Simulation summary

* rocksalt SnTe: DFT (PBE) G<sub>H</sub> 27.78 GPa, Young's modulus (Voigt–Reuss–Hill average) 68.06 GPa, stiffness matrix element C11 116.6 GPa, stiffness matrix element C12 3.59 GPa, stiffness matrix element C44 16.52 GPa, Poisson's ratio (Voigt–Reuss–Hill average) 0.225 [experiment: shear modulus = 20.8 GPa (isotropic average of measured elastic constants), Young's modulus = 51.2 GPa (ultrasonic pulse echo), C11 = 109.3 GPa (298 K), C12 = 2.1 GPa (298 K), C44 = 11.72 GPa (298 K), Poisson's ratio = 0.267 (isotropic average of measured elastic constants)]
* trigonal MgCd<sub>2</sub>Se<sub>3</sub> (P3m1, trigonal): DFT (PBEsol) G<sub>H</sub> 15.21 GPa, Young's modulus (Voigt–Reuss–Hill average) 41.46 GPa, stiffness matrix element C11 76.18 GPa, stiffness matrix element C12 40.85 GPa, stiffness matrix element C13 35.58 GPa